{"compound": "SnTi3", "space_group": "Cmcm", "method": "DFT-r2SCAN", "ρ [g/cm3]": 6.03, "energy relative to competing phases [meV per atom]": 5, "crystal binding energy relative to isolated atoms [eV atom⁻¹]": 4.67, "electronic density of states at the Fermi level N(EF) [per eV per atom]": 0.71, "expt.": "SnTi3 (P63/mmc): density = 6 g/cm³"}
{"compound": "Ag2BeSiS4", "space_group": "I-4", "system": "temperature: 300", "method": "Boltzmann equation in the hybrid HSE06", "average lattice thermal conductivity at 300 K from the Boltzmann transport equation (HSE06) [W/mK]": 1.67, "lattice contribution to the thermal conductivity at 300 K, minimized over direction (Boltzmann equation, HSE06 hybrid functional) [W/mK]": 1.42, "κL,max/κL,min at 300 K (HSE06, BTE)": 1.26, "mean relative phonon linewidth at 300 K (BTE, HSE06) [%]": 3.67, "HSE06 BTE fraction of phonon thermal conductivity arising from intermode tunneling at 300 K [%]": 11.29}
{"compound": "(100)-oriented Ta8CN7 surface", "space_group": "Fm-3m", "method": "DFT-r2SCAN", "surface energy σ [J/m²]": 1.22}
{"compound": "(210)-oriented CoZrGe surface", "space_group": "Pnma", "method": "DFT-r2SCAN", "E_vac − EF [eV]": 4.17}
{"compound": "gamma-boron", "method": "DFT-r2SCAN", "volume per atom [Å³/atom]": 7.0, "expt.": "B (R-3m): volume = 7.32 Å³/atom (diffraction)"}
{"compound": "ZnAl2O4 (zinc aluminate)", "space_group": "R-3", "method": "r2SCAN0, of the electrons alone, at long wavelengths", "n": 1.622, "double refraction": 0.021, "expt.": "ZnAl2O4 (gahnite, Fd-3m): refractive index = 1.8 (at 589 nm, approximate value)"}
{"compound": "Zr3N4", "space_group": "Pnma", "method": "HSE06, with r2SCAN's spin-orbit correction", "calculated absorber energy bandgap (Eg) in the photodiode [eV]": 1.98}
{"compound": "Sc5As4S", "space_group": "Immm", "method": "r2SCAN, for the best-conducting or the mean polarisation", "energy of the first plasmon for the polarisation of highest conductivity or averaged over polarisations [eV]": 0.89}
{"compound": "BeLi2SiS4", "space_group": "I-4", "method": "an independent-particle absorption spectrum (r2SCAN+rVV10, shifted to HSE06's gap)", "calculated optical absorption edge minus bandgap [eV]": 0.82, "Δn at 589 nm": 0.011, "n(589 nm)": 2.19}
{"compound": "LuScO3 (lutetium scandate)", "space_group": "P63cm", "method": "DFT-r2SCAN", "ΔEf [eV atom⁻¹]": -3.81}
{"compound": "(0001)-oriented ordered Sc4.5Al1.5N surface", "space_group": "P-3m1", "method": "DFT-r2SCAN", "surface energy σ [J/m²]": 1.30}
{"compound": "Ta2Pd3Se8", "space_group": "Pbam", "method": "strained cells' levels (r2SCAN, without spin-orbit coupling)", "deformation potential E_def of the valence band [eV]": 1.6}
{"compound": "(0001)-oriented In2BaGe2 surface", "space_group": "P-3m1", "method": "r2SCAN+rVV10", "E_vac − EF [eV]": 4.34}
{"compound": "HgMg2", "space_group": "Pnma", "method": "DFT-PBEsol", "volume per atom [Å³/atom]": 20.8, "expt.": "volume = 21.05 Å³/atom (diffraction)"}
{"compound": "SnCdCs2Se4", "space_group": "I-42m", "method": "r2SCAN+rVV10", "ΔEf [eV atom⁻¹]": -1.02}
{"compound": "Ti2Sc2O7", "space_group": "C2/m", "method": "DFT-r2SCAN", "calculated energy band gap [eV]": 4.19}
{"compound": "Cu6CaGe2", "space_group": "P4/mmm", "method": "DFT-r2SCAN", "G [GPa]": 45, "Young's modulus [GPa]": 119}
{"compound": "PbPo", "space_group": "Fm-3m", "method": "HSE06, on the structure from r2SCAN+rVV10, of the electrons alone, at long wavelengths", "Δn (HSE06)": 0.000, "refractive index n (HSE06)": 5.719}
{"compound": "N2O (laughing gas)", "space_group": "Pnma", "system": "(110)-oriented surface", "method": "r2SCAN+rVV10", "surface energy σ [J/m²]": 0.11}
{"compound": "Fe11Co5", "space_group": "Pm-3m", "method": "DFT-PBEsol", "intrinsic (phonon-limited) resistivity along the easy transport direction at 300 K [μΩ·cm]": 3.43, "average transport spin polarization P (phonon scattering only) [%]": 88, "magnitude of the mean phonon-limited current spin polarization [%]": 88, "max. current spin polarization P_max over all directions (e–ph scattering only) [%]": 88}
{"compound": "Hf4C3", "space_group": "C2/m", "method": "r2SCAN+rVV10, for the best-conducting or the mean polarisation", "remark": "above a zero of ε1 at 1.09 eV that is too damped to count", "energy of the first plasmon for the polarisation of highest conductivity or averaged over polarisations [eV]": 17.36}
{"compound": "ZnNd2BaS5", "space_group": "I4/mcm", "method": "DFT-r2SCAN", "remark": "4f moments left out", "magnetic moment [μB/atom]": 0.00}
{"compound": "Al2Zn9La", "space_group": "I41/amd", "method": "DFT-r2SCAN", "volume per atom [Å³/atom]": 16.2}
{"compound": "(211)-oriented Pt4Rh5 surface", "space_group": "I4/mmm", "method": "DFT-r2SCAN", "surface energy σ [J/m²]": 2.23}
{"compound": "(001)-oriented Pd3K2Se4 surface", "space_group": "Fddd", "method": "r2SCAN+rVV10", "surface energy σ [J/m²]": 0.21}
{"compound": "B2 CoFe", "method": "r2SCAN+rVV10", "ΔEf [eV atom⁻¹]": -0.22}
{"compound": "SnSi3", "space_group": "P-4m2", "method": "r2SCAN+rVV10", "ΔEf [eV atom⁻¹]": 0.12}
{"compound": "(103)-oriented Bi2CdBa surface", "space_group": "I4/mmm", "method": "DFT-r2SCAN", "surface energy σ [J/m²]": 0.43}
{"compound": "SrMgNiP2O8", "space_group": "P-1", "method": "r2SCAN+U", "spin-spiral energy gain over the lowest collinear state [meV per magnetic atom]": 0.0, "magnitude of the spin-spiral wave vector q [° per nm]": 0, "canting angle from collinear alignment of the spin spiral's closest spins that rotate relative to each other [deg]": 0.00}
{"compound": "(110)-oriented cubic silver molybdate surface", "method": "r2SCAN+rVV10", "surface energy σ [J/m²]": 0.65}
{"compound": "Hf2Si (dihafnium silicide)", "space_group": "I4/mcm", "method": "derived from Eliashberg theory (on r2SCAN's linear response, with PBEsol's spin-orbit correction)", "Jd (clean limit) [MA/cm²]": 0.00}
{"compound": "SrO3", "space_group": "Aea2", "method": "DFT-r2SCAN", "magnetic moment [μB/atom]": 0.00}